{"compound": "Cd5MgS5Se", "space_group": "P3m1", "method": "PBEsol", "volume [Å³ per atom]": 25.0}
{"compound": "BiCd₃NAs₂", "space_group": "P6̄m2", "system": "at 4.5 gigapascals", "method": "CHGNet 0.3.0 (machine-learned potential)", "volume [Å³ per atom]": 25.2}
{"compound": "InAl₂Sc₃N₆", "space_group": "Pmm2", "method": "r2SCAN", "volume [Å³ per atom]": 10.7}
{"compound": "Sn₂Ge₅Se₇", "space_group": "C2/m", "system": "uniaxial [001] strain of -1%", "method": "PBEsol", "volume [Å³ per atom]": 22.8}
{"compound": "Hf2Ag", "space_group": "I4/mmm", "system": "+1.5% biaxial strain in the (001) plane", "method": "AM05", "volume [Å³ per atom]": 20.1}
{"compound": "SnTiSr₂O₆", "space_group": "P4/mcc", "method": "rigid-ion Morse (force field)", "remark": "doubtful", "volume [Å³ per atom]": 12.8}
{"compound": "AuCa₂N", "space_group": "Fm3̄m", "system": "at 5 gigapascals", "method": "r2SCAN", "volume [Å³ per atom]": 17.8, "experiment": "AuCa2N (Cmcm) at ambient pressure: volume 19.89 Å³/atom (diffraction)"}
{"compound": "tetragonal perovskite TiPbO₃", "system": "uniaxial [110] strain of +1.6%", "method": "PBEsol", "volume [Å³ per atom]": 12.5, "experiment": "unstrained TiPbO3 (P4mm): volume 12.66 Å³/atom (90 K, diffraction)"}
{"compound": "ordered PbHf₀.₅Ti₀.₅O₃", "space_group": "Pmm2", "system": "-3% (001) biaxial strain", "method": "PBE", "volume [Å³ per atom]": 14.3}
{"compound": "Ru4Ge3Si", "space_group": "R3", "method": "SCAN", "volume [Å³ per atom]": 13.8}
{"compound": "TiHfMgO₅", "space_group": "Amm2", "method": "PBEsol", "volume [Å³ per atom]": 12.3}
{"compound": "rutile GeO₂", "space_group": "P4₂/mnm", "system": "-1% (100) biaxial strain", "method": "PBE", "volume [Å³ per atom]": 9.7, "experiment": "unstrained GeO2 (P42/mnm): volume 9.22 Å³/atom (diffraction)"}
{"compound": "Sc₂Ge₂Te₅", "space_group": "P3̄m1", "system": "-1.2% (0001) biaxial strain", "method": "LDA", "volume [Å³ per atom]": 26.7}
{"compound": "FeSe", "space_group": "Cmme", "method": "LDA", "volume [Å³ per atom]": 17.6, "experiment": "FeSe (P4/nmm): volume 19.66 Å³/atom (295 K, diffraction)"}
{"compound": "Cs2AgInCl6 double perovskite", "space_group": "Fm-3m", "system": "+2% uniaxial strain along [111]", "method": "PBEsol", "volume [Å³ per atom]": 28.1, "experiment": "unstrained Cs2AgInCl6 (Fm-3m): volume 28.68 Å³/atom (213 K, diffraction)"}
{"compound": "TiCo4Ni3Si4", "space_group": "Pm", "method": "PBE", "volume [Å³ per atom]": 11.3}
{"compound": "TaYO₄", "space_group": "P4̄m2", "system": "at 2.5 gigapascals", "method": "MACE-MPA-0 (machine-learned potential)", "volume [Å³ per atom]": 11.5, "experiment": "TaYO4 (P2/c) at ambient pressure: volume 12.22 Å³/atom (diffraction)"}
{"compound": "A15 AlMo₃", "space_group": "Pm3̄n", "method": "EAM (force field)", "volume [Å³ per atom]": 16.5}
{"compound": "Fe7Pt8Ni", "space_group": "Cmmm", "system": "at 8 GPa", "method": "PBEsol", "volume [Å³ per atom]": 12.9}
{"compound": "Au₃Si", "space_group": "Fm3̄m", "method": "r2SCAN", "volume [Å³ per atom]": 17.3}
{"compound": "Sn₈Cu₃Au₅", "space_group": "P2/m", "system": "uniaxial [001] strain of +1%", "method": "PET-MAD-S 1.6 (machine-learned potential)", "volume [Å³ per atom]": 21.4}
{"compound": "WReS4", "space_group": "Cm", "system": "-1.5% biaxial strain in the (100) plane", "method": "PBE+D3(BJ)", "volume [Å³ per atom]": 16.9}
{"compound": "SnSi₂O₆", "space_group": "C2", "method": "PBEsol", "volume [Å³ per atom]": 14.1}
{"compound": "Ru2Ni", "space_group": "Fm-3m", "method": "RPBE", "volume [Å³ per atom]": 15.0}
{"compound": "SrHF", "space_group": "F4̄3m", "system": "-1.5% (001) biaxial strain", "method": "PBEsol", "volume [Å³ per atom]": 15.7}
{"compound": "Ni₂CoGe₆", "space_group": "I4/mmm", "system": "+1% (001) biaxial strain", "method": "PBEsol", "volume [Å³ per atom]": 15.6}
{"compound": "NbZrBa₂O₆", "space_group": "P4/mmm", "system": "-0.8% (100) biaxial strain", "method": "PBEsol", "volume [Å³ per atom]": 13.9}
{"compound": "W₃Ni₂", "space_group": "Immm", "method": "PET-OMat-S (machine-learned potential)", "volume [Å³ per atom]": 14.1}
{"compound": "Sn₃GeSi₂", "space_group": "Imm2", "method": "PET-MAD-S 1.6 (machine-learned potential)", "volume [Å³ per atom]": 27.8}
{"compound": "ω-Ta", "space_group": "P6/mmm", "method": "r2SCAN", "volume [Å³ per atom]": 18.4, "experiment": "Ta (P-421m): volume 18.34 Å³/atom (diffraction)"}
{"compound": "NbMo3", "space_group": "Cmmm", "method": "r2SCAN", "volume [Å³ per atom]": 16.2}
{"compound": "ZnPbS₂", "space_group": "P6₃mc", "method": "r2SCAN+rVV10", "volume [Å³ per atom]": 23.7}